DFT results

[GGA-PBE] orthorhombic Cd₈SSeTe₆ (No. 25): lattice parameter a = 9.143 Å, unit cell dimension b = 9.153 Å, unit-cell edge length c = 6.433 Å
[GGA-PBE] Sn4PbS3Te2 (R3m): lattice parameter a = 4.315 Å, unit-cell edge length c = 53.10 Å, ρ_calc = 6.013 g/cc, nearest-neighbor distance averaged over all atoms = 2.971 Å, minimum interatomic distance = 2.867 Å
[TPSS] rhombohedral ordered Sn₀.₁₂₅Ge₀.₆₂₅Si₀.₂₅ (No. 160), point defect Si_Ge× (site 4 of 5), vs. pure elements, 32 atoms/cell (remark: doubtful: it includes the strain energy of another functional's geometry): formation energy = 0.11 eV
[r²SCAN] cubic Laves phase ZrMo₂: electronic density of states near the Fermi level (within about 0.4 eV) = 0.562 states/eV per atom
[r²SCAN] rhombohedral ScInAl₂O₆ (No. 146): theoretical bandgap energy = 4.16 eV
[r²SCAN] MnP-type CrAs, (1 0 0)-oriented surface, t_film = 11.2 Å (remark: doubtful: it includes the strain energy of another functional's geometry): surface energy σ = 1.65 J/m^2
[GGA-PBE] rocksalt PbTe (No. 225): V/N = 35.4 Å³ per atom [experiment: volume = 33.90 Å³/atom (diffraction)]
[GGA-PBEsol] hexagonal HfNbC₂ (No. 187) (remark: doubtful: it includes the strain energy of another functional's geometry): ΔEf = -0.70 eV per atom
[GGA-PBEsol] rhombohedral GeSiCSn (No. 160), point defect N_C, substituted fraction x = 1/7: electronic density of states near the Fermi level (within about 0.4 eV) = 0.126 states/eV per atom
[HSEsol] cubic ordered Al₀.₇₅Ga₀.₂₅P (No. 215) (remark: doubtful: it includes the strain energy of another functional's geometry): excess enthalpy over a mechanical mixture of F4̄3m GaP and F4̄3m AlP = 2.472 meV per atom
[rev-vdW-DF2] LiAg₂Cd, (110) film, approx. thickness 9 Å, Pb instead of the outermost Cd: electron work function = 4.03 eV
[PET-OMat-S (machine-learned potential)] InSb, (1 1 0)-oriented surface, t_film = 11.5 Å: surface energy σ = 0.35 J/m^2